First-principles data

| Formula | Symmetry | Case | Functional | Remark | Volume [Å³/atom] | experiment |
|---|---|---|---|---|---|---|
| Zn3SeTe2 | C222 | +1.5% biaxial strain parallel to (001) | r2SCAN | - | 24.6 | - |
| Ca4Se3 | R-3m | - | r2SCAN+D3(BJ) | - | 28.5 | - |
| As4SO7 | P-1 | at 1.5 GPa | SevenNet-0+D3(BJ) (machine-learned potential) | - | 14.7 | - |
| SrP6 | Fddd | at 1 GPa | MACE-MPA-0 (machine-learned potential) | doubtful: it relaxed to a cell whose proportions differ from the given one's by over 8% | 21.3 | - |
| ZnN6 | C2 | - | HSE06 | - | 14.9 | - |
| tetragonal BaTiO3 | P4mm | - | CHGNet 0.3.0 (machine-learned potential) | - | 13.4 | volume = 12.81 Å³/atom (298 K, diffraction) |
| Hg4Cd3Se2Te5 | R3m | - | SOGGA | - | 32.3 | - |
| Nb3Mn5Co3Zn | P3m1 | - | r2SCAN | doubtful | 13.3 | - |